Compound	Space group	System	Theory	Remark	Result	expt.
MgIn2ZnF6	Fm-3m	-	PET-MAD-S 1.6 (machine-learned potential)	-	Hill-averaged Poisson ratio 0.319; longitudinal sound speed in the polycrystalline material 4.855 km s⁻¹; isotropic aggregate VS 2.504 km s⁻¹; Debye temperature from elastic wave velocities 348.4 K	-
Cu3Rh2	#166	+1.5% isotropic strain within the (0001) plane	HSE03	-	DOS within ~0.2 eV of EF 0.662 states/eV per atom; energy difference ΔE with respect to the unstrained lattice 5.873 meV/atom; mean in-plane stress σ∥ (positive = tensile) 4.731 GPa	-
Ba4SiGeS4Se4	Pm	+1.5% uniaxial strain along [010], other dimensions held	r²SCAN	-	lowest zone-center optical phonon frequency (negative if imaginary) 47.93 cm-1; direction-averaged optical dielectric constant 4.761; zero-frequency electronic refractive index (directional average) 2.182	-
ZnTe	R3m	-	GGA-PBEsol	without LO-TO splitting	highest Γ-point phonon frequency 199 cm-1	ZnTe (F-43m): highest zone-centre phonon 176.8 cm⁻¹ (inelastic neutron scattering at room temperature)
Ca2PbSe2SrTe2	#10	-	PET-MAD-S 1.6 (machine-learned potential)	-	mean atomic volume 31 Å³/atom	-
SrCaZnTeO6	Cm	-	r²SCAN	-	mean Zn-site bond distance (CN = 6) 2.089 Å	-
Hf2Si2TaZr	#42	-	optB86b-vdW	-	mean atomic volume 18 Å³/atom	-
Al3BNP3	#25	-	HSE03+SOC	-	mean atomic volume 15 Å³/atom	-
GeMgO8P2	#12	-1% uniaxial deformation along [001]	DFT-LDA	-	mean atomic volume 10 Å³/atom	-
PbTiO3	R3c	-	GGA-PBEsol	-	density 8.173 g/cm³; nearest-neighbor distance averaged over all atoms 1.996 Å; cell parameter a 5.561 Å; lattice parameter c 13.79 Å; mean Ti-site bond distance (CN = 6) 1.985 Å	PbTiO3 (P4mm): density 7.9 g/cm³ (single crystal)
Ti2PtAg	P4/mmm	-	EAM (force field)	without LO-TO splitting	highest Γ-point phonon frequency 264 cm-1	-
barium zinc tungstate	#225	+3.6% equibiaxial strain in (110), other strain components zero	r²SCAN+SOC	-	energy difference ΔE with respect to the unstrained lattice 32.43 meV/atom; mean in-plane stress σ∥ (positive = tensile) 9.786 GPa	-
AgSi	P21/m	-	r²SCAN+D3(BJ)	-	E_f 0.3 eV atom⁻¹	-
MoN6Zr5	#187	-	r²SCAN	-	mean atomic volume 12 Å³/atom	-
RuTeTi	#216	-	HSE	-	theoretical direct gap Eg,dir 1.942 eV	-
magnesium telluride	#156	-	GGA-PBEsol	-	mean atomic volume 33 Å³/atom	MgTe (P63mc): volume 33.00 Å³/atom (diffraction)